Formula & Symmetry & Theory & Mean atomic volume [Å^3/atom] & expt. \\
\hline
BN & P63/mmc & rVV10 & 9.2 & volume 9.04 Å³/atom (diffraction) \\
rutile SnO₂ & - & DFT-LDA & 12.1 & volume 11.91 Å³/atom (diffraction) \\